Task: estimate the HSE06@PBE result for orthorhombic tantalum(V) oxide in Cmmm.
Answer: computed bandgap 4.01 eV
In the lab, Ta2O5 (Amm2) shows a band gap of 4.0 eV (powder, diffuse reflectance).

Task: estimate the r2SCAN+rVV10 result for a 2D form of trigonal WSSe in P-3m1 (2 ML).
Answer: electron affinity 3.52 eV

Task: estimate the GGA-PBE result for the (0001) surface of 4H-Ag in P63/mmc (7.2 Å film).
Answer: surface formation energy 0.72 J m-2
Measurements on Ag (Fm-3m) find a mean surface energy of 1.14 J/m² (crystal-vapor).

Q: What does MACE-MPA-0 (machine-learned potential) give for Ga3AlN4 in Pm?
A: The volume per atom is 11.4 Å³/atom.

Q: What does rev-vdW-DF2 give for rhombohedral GeBi2Se4 in R3m?
A: The volume per atom is 27.3 Å³/atom.

Q: What does r²SCAN give for a (010)-oriented monoclinic PtPdSi2 surface in P2_1/m (film thickness 5.3 Å) (remark: doubtful: it includes the strain energy of another functional's geometry)?
A: The surface formation energy is 1.54 J m-2.

Q: What does GGA-PBEsol give for a (110)-oriented tetragonal niobium monophosphide surface in I4_1md (film thickness 5.9 Å)?
A: The work function Φ is 3.87 eV.

Task: estimate the r²SCAN result for a (11-20)-oriented hexagonal aluminium monoxycarbide surface in P-6m2 (film thickness 6.9 Å).
Answer: surface formation energy 1.36 J m-2

Q: What does HSE06@PBE give for a (0001)-oriented beta-germanium(IV) nitride surface in P6_3/m (film thickness 7.7 Å)?
A: The electron affinity is 4.75 eV.

Q: What does PET-OMat-S (machine-learned potential) give for a (010)-oriented monoclinic dilead trioxide surface in P2_1/c (film thickness 11.5 Å)?
A: The surface formation energy is 0.53 J m-2.

Task: estimate the MS2 result for neutral interstitial Nb in tetragonal lanthanum orthoniobate in I4_1/a (24 atoms per supercell).
Answer: net spin magnetic moment per cell 1 μB and largest atomic spin magnetic moment 0.370 μB

Task: estimate the LDA result for a 2D form of hexagonal indium(II) sulfide in P6_3/mmc (4 ML).
Answer: E_vac − E_VBM 6.09 eV